PBE+D3(BJ) predicts that ordered In0.75Ga0.25Se (space group P3m1, trigonal) (uniaxially strained by -1% along [0001]) (remark: doubtful: the gap is so narrow that the bands may be inverted) has an electron effective mass of 0.06 m_e.
rev-vdW-DF2 predicts that CdSnO2 (space group P4mm) has a volume of 17.1 Å³/atom.
LDA gives Sn4Pt (space group Ccce, orthorhombic) (-3.6% biaxial strain parallel to (001), zero out-of-plane strain) a density of states within about 0.2 eV of the Fermi level of 0.276 states/eV per atom, an energy relative to the unstrained cell of 41.24 meV/atom and a mean in-plane stress, positive in tension of -8.505 GPa.
SevenNet-0 (machine-learned potential) gives PbSn3Ba4O12 (space group Im-3m, cubic) (remark: without LO-TO splitting) a highest zone-center phonon of 708 cm-1.
PBE predicts that TaMoN2 (space group P-3m1) has a volume of 10.5 Å³/atom.
In the lab, InGaO3 (β-Ga2O3 type, C2/m) shows a band gap of 3.3 eV (approximate). HSE06@PBE predicts that InGaO3 (space group R-3) has a calculated band gap of 3.01 eV.
Experiment gives unstrained Cu2O (cuprite, Pn-3m) a highest zone-centre phonon of 605 cm⁻¹ (single crystal, infrared reflectance with Kramers-Kronig transformation). PBEsol gives cuprite (red copper oxide) (+2.4% (001) biaxial strain) (remark: without LO-TO splitting) a highest zone-center phonon of 661 cm-1.
PBE gives CuAl2 (space group I4/mmm, tetragonal) (at p = 9 GPa) a density of states within about 0.2 eV of the Fermi level of 0.361 states/eV per atom.
PBEsol predicts that ordered Ga0.5Al0.5As (space group P3m1, trigonal) (+2% biaxial strain parallel to (0001), zero out-of-plane strain) has a lowest optical phonon at the zone centre (negative if imaginary) of 62.23 cm⁻¹.
PBEsol predicts that VHfO4 (space group Pc, monoclinic) (-3% biaxial strain parallel to (001), zero out-of-plane strain) has a magnetic moment of 0.17 μB/atom.
PET-OMat-S (machine-learned potential) gives AlRhRu (space group I4mm, tetragonal) a bulk modulus of 207 GPa.
As measured, WO3 (P4/ncc) has a volume of 13.74 Å³/atom (diffraction). PBEsol gives alpha-tungstia (space group P4/ncc, tetragonal) a volume of 13.5 Å³/atom.
MACE-MPA-0 (machine-learned potential) gives MgZn5S6 (space group Cm) (at 6 GPa) a volume of 19.2 Å³/atom.
PBE predicts that YbMg2SbBi (space group P3m1, trigonal) (uniaxially strained by -2.25% along [0001]) has a lowest optical phonon at the zone centre (negative if imaginary) of 65.61 cm⁻¹.
WC predicts that TiWCN (space group P-3m1, trigonal) has a calculated band gap of 0.00 eV.
In experiments on Bi0.5Na0.5TiO3 (rhombohedral perovskite, R3c), the band gap is 3.3 eV. LDA predicts that BNT (space group C2/m, monoclinic) has a calculated smallest direct gap of 2.817 eV.
r2SCAN gives Cd3Be2S4Te (space group I-4m2, tetragonal) a formation energy of -0.76 eV/atom.
PBEsol gives manganese metagermanate (space group R3, rhombohedral) (at the lattice parameters of MnSnO3) a magnetic moment of 0.00 μB/atom.
PBE gives AlB2P2As (space group P3m1, trigonal) a lattice constant a of 3.487 Å, a lattice constant c of 8.769 Å, a density of 3.336 g/cm³ and a mean distance to the nearest neighbour of 2.082 Å.
PBE predicts that PtNiGeSi (space group Pm) (+3% biaxial strain in the (001) plane) has a lattice constant a of 5.643 Å, a lattice constant b of 3.658 Å, a lattice constant c of 5.812 Å, a density of 9.813 g/cm³, a mean distance to the nearest neighbour of 2.393 Å and a shortest distance from Pt to its first shell of neighbours of 2.449 Å.
PBE+D3(BJ) gives SbTaS4 (space group Cm, monoclinic) (at p = 1.5 GPa) a lattice constant a of 11.71 Å, a lattice constant b of 3.408 Å, a lattice constant c of 6.286 Å, a density of 5.808 g/cm³, a mean distance to the nearest neighbour of 2.475 Å and a shortest distance from Ta to its first shell of neighbours of 2.401 Å.
LDA gives diantimony trisulfide (space group R-3m, rhombohedral) an elastic constant C44 of 44.48 GPa.
GFN1-xTB (tight binding) predicts that In4BP5 (space group Cm, monoclinic) (+1% (001) biaxial strain) has an energy relative to the unstrained cell of 1.490 meV/atom and a mean in-plane stress, positive in tension of 1.023 GPa.
rigid-ion Morse (force field) predicts that zirconium(IV) oxide (space group Pbcn, orthorhombic) (+4.5% shear, axes [100] and [001]) has an energy relative to the unstrained cell of 12.16 meV/atom and a shear stress of 6.779 GPa.
PBEsol gives TaTi (space group Cmmm, orthorhombic) (+3% (001) biaxial strain) a longest distance from Ti to its first shell of neighbours of 2.891 Å and a strain normal to the (001) plane of -3.834 %.
PBE predicts that GeZrO4 (space group P2_1/m, monoclinic) has an electron effective mass of 1.22 m_e.
PBEsol gives CdTl2GeTe4 (space group I-42m, tetragonal) (uniaxially strained by +2% along [001]) an energy relative to the unstrained cell of 1.616 meV/atom and a uniaxial stress, positive in tension of 0.907 GPa.
Measurements on YbC6 (P63/mmc) find a highest zone-centre phonon of 1515 cm⁻¹ (stage-1 graphite intercalation compound, 300 K, micro-Raman). PET-OMat-S (machine-learned potential) predicts that YbC6 (space group P6_3/mmc, hexagonal) (remark: without LO-TO splitting) has a highest zone-center phonon of 1486 cm-1.
In experiments on Ge3N4 (phase not stated), the formation enthalpy is -15.7 kcal/mol (298 K). PBE gives beta-Ge3N4 (space group P63/m) a formation energy of -0.03 eV/atom.
PET-OMat-S (machine-learned potential) predicts that iron monosulfide (space group F-43m, cubic) has an energy relative to the P63/mmc structure of -57.85 meV/atom.
PET-OMAD-S (machine-learned potential) gives Cu2MgSe2 (space group P-4m2, tetragonal) a volume of 19.0 Å³/atom.
MACE-MPA-0 (machine-learned potential) gives ordered Al0.5Ga0.5N (space group P3m1, trigonal) a formation energy of -0.99 eV/atom.